SrIn5Sn2 [I4/mmm]; PBEsol; energy of formation -0.16 eV/atom
Li₂MgB₂ [P6̄m2, No. 187]; r2SCAN; energy of formation -0.15 eV/atom
YTaC₂ [R3̄m, No. 166]; r2SCAN; energy of formation -0.63 eV/atom
2H-molybdenum(IV) selenide; rev-vdW-DF2; energy of formation -0.68 eV/atom; vs measured: formation enthalpy -234.2 kJ/mol, or -0.8091 eV/atom (powder, 298.15 K, fluorine-combustion calorimetry)
K4Ge2SiTe6 [P1]; PBEsol; energy of formation -0.58 eV/atom
GeSb₃Te₅I [R3m, No. 160]; r2SCAN+D4; energy of formation -0.15 eV/atom
InGaTeO₆ [P312, No. 149]; BEEF-vdW; energy of formation -1.37 eV/atom
Bi₂ICl [C2/m, No. 12]; r2SCAN+D3; energy of formation -0.54 eV/atom
HoBiThO₂ [I4mm, No. 107]; PBEsol; energy of formation -2.75 eV/atom
ScCuSi [Pmma]; r2SCAN; energy of formation -0.44 eV/atom
Li₄O(O₂) [P6̄m2, No. 187]; r2SCAN; energy of formation -1.62 eV/atom
Hg₂(OH)Cl [P2₁/m, No. 11]; r2SCAN+D4; energy of formation -0.67 eV/atom
Na₂SO₄·H₂O [P2₁, No. 4]; r2SCAN; energy of formation -1.66 eV/atom
hexagonal yttrium indate [P6₃cm, No. 185]; r2SCAN; energy of formation -2.86 eV/atom
W₄Cr [I4/m, No. 87]; r2SCAN; energy of formation 0.10 eV/atom
Ca₃Pt [Cmcm, No. 63]; r2SCAN; energy of formation -0.64 eV/atom